DFT results

According to AM05, Ba1 Pd2 Sn1 (#166) has a V/N of 25.4 Å^3/atom.
According to DFT (r2SCAN), Hg4 S1 Se1 Te2 (#160) has a V/N of 31.5 Å^3/atom.
At the r2SCAN+D3(BJ) level, As1 Ca1 Cl1 Mg1 (#166) (at a pressure of 6 GPa) shows a lowest zone-center optical phonon frequency (negative if imaginary) of 95.45 cm⁻¹.
According to DFT (r2SCAN), Cd3 Hf1 Mg3 O8 (#12) has an average electronic part of the relative permittivity of 3.936 and a long-wavelength index of refraction (isotropic average) of 1.984.
According to MACE-MPA-0 (machine-learned potential), Ba2 Mg2 O1 P2 (#139) (remark: without LO-TO splitting) has a maximum zone-center phonon frequency (no LO-TO splitting) of 274 cm⁻¹.
At the PET-OMat-S (machine-learned potential) level, Ag1 Mg1 Sc1 Te3 (#8) shows a V/N of 34.7 Å^3/atom.
According to PET-MAD-S 1.6 (machine-learned potential), Ti3TaGa2C2 (P3m1) has a C$_{44}$ of 120.7 GPa, a Hill-averaged Poisson ratio of 0.194, a longitudinal acoustic velocity (polycrystalline average) of 6.225 km/s, a transverse acoustic velocity v$_{T}$ in polycrystalline form of 3.834 km/s and a Debye characteristic temperature from elastic data of 526.3 K.
According to DFT (PBEsol), Ga1 O3 Y1 (#155) (remark: doubtful) has a directional harmonic mean hole mass ⟨1/m$_{h}$*⟩⁻¹ of 1.998 m_e.
At the DFT (PBEsol) level, Ni2 Pt1 Ru1 Si2 (#99) shows a compression modulus of 244 GPa.
According to WC, Al2 As3 Ga2 Sb1 (#38) has a V/N of 24.4 Å^3/atom.
At the PET-OMAD-S (machine-learned potential) level, Ag1 Al4 Rh1 Y2 (#38) shows a lowest zone-center optical phonon frequency (negative if imaginary) of 103.2 cm⁻¹.
At the PET-MAD-S 1.6 (machine-learned potential) level, Pt1 Rh1 Ru4 (#187) shows a V/N of 13.9 Å^3/atom.
According to MACE-MPA-0 (machine-learned potential), Al1 Zr2 (#140) has a lowest zone-center optical phonon frequency (negative if imaginary) of 48.20 cm⁻¹.
According to DFT (PBEsol), Cd1 O1 Sr1 Te1 (#186) (remark: without LO-TO splitting) has a maximum zone-center phonon frequency (no LO-TO splitting) of 502 cm⁻¹.
According to DFT (PBEsol), ZnHg3S3Te (Pmn21) has a V/N of 25.7 Å^3/atom.
According to MGGAC, Al1 Ga1 In2 S4 (#1) has a computed lowest direct bandgap of 1.301 eV.
At the rMGGAC level, As2 K1 Mg2 Na1 (#99) shows an average electron effective mass of 0.24 m_e.
According to r2SCAN+SOC, Co1 Cu2 Fe2 (#10) has a magnetic moment of 1.49 μB per atom.
According to DFT (r2SCAN), Ce4 Ge3 Mn4 Si1 (#107) (at a pressure of 10 GPa) has a V/N of 17.4 Å^3/atom.
At the hybrid DFT (HSE06) level, Al1 Fe9 Zn2 (#164) shows an electronic density of states near the Fermi level (within about 0.4 eV) of 0.467 states/eV per atom, a degree of spin polarisation around E$_{F}$ of -44.97 %, a highest spin moment of any atom of 3.102 μB and a mixing energy relative to Fe$_{3}$Zn and Fe$_{3}$Al in the Pm$\bar{3}$m structure of 3.488 meV atom⁻¹.
According to hybrid DFT (HSE06), B1 Ga1 In1 P3 (#186) (ε$_{biax}$ = -3% in the (0001) plane) has a V/N of 18.0 Å^3/atom.
According to DFT-LDA, NaLiIn2O4 (I-4) has an average electronic part of the relative permittivity of 3.953, a long-wavelength index of refraction (isotropic average) of 1.988 and a n$_{e}$ − n$_{o}$ of 0.072.
At the HSE12s level, Al1 Au2 (#225) shows an electronic density of states near the Fermi level (within about 0.2 eV) of 0.293 states/eV per atom and an avg. Fermi velocity v$_{F}$ of 14.78 10⁵ m/s.
At the PET-OMAD-S (machine-learned potential) level, Al1 Ga4 Sb6 Tl1 (#156) shows a compression modulus of 46 GPa.
According to hybrid DFT (HSE06), Cd2SnGeP4 (I-4) (+3.6% biaxial strain in the (100) plane) has a lowest zone-center optical phonon frequency (negative if imaginary) of 65.26 cm⁻¹.
At the DFT (PBEsol) level, B19 MoIr (Pmma) (-2% biaxial strain in the (001) plane) (remark: without LO-TO splitting) shows a maximum zone-center phonon frequency (no LO-TO splitting) of 230 cm⁻¹.
At the hybrid DFT (HSE06) level, Ag1 Al4 Au4 Sr2 Zn1 (#12) shows a V/N of 21.2 Å^3/atom.
According to HSE06+D3, 2H-tungsten diselenide ([11$\bar{2}$0], [0001] shear strain component = +4.5%) has a computed lowest direct bandgap of 2.037 eV, a strain energy of 1.793 meV atom⁻¹ and a shear stress component of 0.602 GPa. In experiments on WSe2 (P63/mmc), the smallest direct gap is 1.69 eV (as the energy of the A exciton, extrapolated to 0 K, by reflectance contrast spectroscopy, on a flake 20 nm thick).
At the DFT (r2SCAN) level, N3 Y1 Zr2 (#139) (ε$_{biax}$ = +1% in the (001) plane) shows a V/N of 13.0 Å^3/atom.
At the OFR2 level, N6 Nb5 Ta1 (#155) shows an electronic density of states near the Fermi level (within about 0.4 eV) of 0.130 states/eV per atom.
According to DFT (r2SCAN), Ni3 Si2 Zn1 (#191) has an electron-phonon resistivity at 300 K of 15.4 μΩ cm.
At the DD-PBE0 level, As1 Cl1 Se1 (#12) shows a computed lowest direct bandgap of 1.977 eV.